Calculated properties

Compound & Symmetry & Case & experiment & Method & Theoretical minimum direct energy gap [eV] \\
\hline
SnWO$_{5}$ & I4mm, No. 107 & - & - & r²SCAN & 2.835 \\
Ba$_{2}$ZrSnO$_{6}$ & P4/mmm, No. 123 & - & BaZr0.5Sn0.5O3 (alloy, Pm-3m): band gap 4.2 eV (UV-vis diffuse reflectance at room temperature) & GW (G0W0 from PBEsol) & 4.838 \\
GeSiN$_{2}$O & P2$_{1}$, No. 4 & -2% uniaxial strain parallel to [010] & - & HSE06@PBE & 5.365 \\
SnSO$_{5}$ & Pnma, No. 62 & same cell size and shape as TiSO$_{5}$ & - & PBE0 & 3.305 \\
ordered In$_{0.25}$Ga$_{0.75}$P$_{0.75}$As$_{0.25}$ & P3m1, No. 156 & - & - & PBE & 0.720 \\
Mg2FeH6 & Fm-3m & - & - & PBEsol & 1.775 \\
Lu$_{3}$InN$_{4}$ & I4/mmm, No. 139 & - & - & HSE03 & 1.629 \\
PbCdSSe & P3m1, No. 156 & -0.5% uniaxial strain parallel to [11-20] & - & PBEsol & 0.777 \\
Sc$_{2}$InN$_{3}$ & P-3m1, No. 164 & - & - & GW (G0W0 from PBE) & 3.126 \\
ordered Mg$_{1.5}$Zn$_{1.5}$Al$_{2}$N$_{4}$ & C2, No. 5 & -3% uniaxial strain parallel to [010] & - & GLLB-SC & 3.640 \\
rock salt lithium chloride & - & - & band gap 9.4 eV (rock salt, mostly low-temperature values) & PBE0 & 8.737 \\
SnC$_{3}$O$_{8}$ & C2, No. 5 & - & - & r²SCAN & 3.674 \\
YSc$_{2}$GaN$_{4}$ & P4/mmm, No. 123 & +1.5% biaxial strain parallel to (001) & - & PBEsol & 0.239 \\
Sc2GaN3 & P-3m1 & - & - & AM05 & 1.948 \\
orthorhombic barium metatitanate & - & +1% biaxial strain parallel to (001) & unstrained BaTiO3 (tetragonal, P4mm): smallest direct gap 3.05 eV (single crystal, 298 K, from k^2 extrapolation, optical absorption edge) & HSE03 & 4.073 \\
PbHfO$_{2}$S & P4/mmm, No. 123 & - & - & PBE & 1.564 \\